Simulation summary

SCAN run on CaCl2 (calcium chloride) (Fm-3m, no. 225), (111) surface, 11.5 Å thick finished: calculated lowest direct bandgap = 5.661 eV [measured: bulk CaCl2 (Pnnm): band gap = 10.5 eV (single crystal, XPS and quantum yield)]
LDA run on Sn2GePb (P3m1), (11-20) surface, 4.5 Å film (remark: doubtful: the gap is so narrow that the bands may be crossed or inverted) finished: calculated lowest direct bandgap = 0.114 eV
PBE0@PBE run on 2H-gallium(II) sulfide, freestanding sheet, N = 3 layers finished: calculated lowest direct bandgap = 3.589 eV [measured: bulk GaS (P63/mmc): smallest direct gap = 2.92 eV (modulated reflectance at room temperature)]
HSE06@PBE run on NaAgClBr (R3m, no. 160) finished: calculated lowest direct bandgap = 3.727 eV
HSE06@PBE run on trirutile-type magnesium tantalate, (001) surface, 9.3 Å thick finished: calculated lowest direct bandgap = 4.613 eV [measured: bulk MgTa2O6 (P42/mnm): band gap = 4.28 eV (absorption edge in optical transmission)]
HSE06@PBE run on HfSiC2 (P63mc, no. 186), (11-20) surface, 8.3 Å thick finished: calculated lowest direct bandgap = 1.881 eV
LDA run on PbSb2O6-type SrSb2O6 (P-31m), (10-11) surface, 3.5 Å film finished: calculated lowest direct bandgap = 1.978 eV
HSE run on Bi2Te2Se (R-3m, no. 166), freestanding sheet, N = 2 layers finished: calculated lowest direct bandgap = 0.869 eV [measured: Bi2Te2Se (R-3m): band gap = 0.3 eV (n-type)]